| Crystal | Space group | Functional | Incompressibility [GPa] | expt. |
|---|---|---|---|---|
| Ta-Mo-Zn compound Ta₅Mo₄Zn | P4/mmm | r2SCAN | 221 | - |
| V3SbO9 | Cc | r2SCAN | 11 | - |
| RbLaSiS₄ | Pnma | r2SCAN+rVV10 | 27 | - |
| Ti₂TlC (titanium thallium carbide) | P6₃/mmc | r2SCAN | 135 | - |
| 3R-niobium disulphide | R3m | r2SCAN+rVV10 | 51 | bulk modulus = 57 GPa (3-layer polytype, powder X-ray diffraction in a diamond anvil cell to 14 GPa) |
| AgSO3 | P21/c | r2SCAN | 16 | - |
| La₃NiSiS₇ | P1 | r2SCAN | 66 | - |
| Sr3Rh2O6 | R-3c | r2SCAN | 126 | - |
| AgZr₃S₆ (silver zirconium sulfide) | R3̄ | r2SCAN | 48 | - |
| scheelite lithium yttrium fluoride | - | r2SCAN | 87 | bulk modulus = 80 GPa (equation-of-state fit to experimental data) |
| Ni₁₂Sn₃As (nickel tin arsenide) | P4/mmm | r2SCAN | 191 | - |
| In2AlF5 | I4mm | r2SCAN+rVV10 | 16 | - |
| BaBi₂B₄O₁₀ | P2₁/c | r2SCAN | 84 | - |
| La-Nb-Al compound LaNb₂Al₄ | I4/mmm | r2SCAN | 105 | - |
| BaPdCu2Ga4 | R-3m | r2SCAN | 73 | - |
| MgMn₂Ge₄O₁₂ | C2 | r2SCAN+U | 115 | - |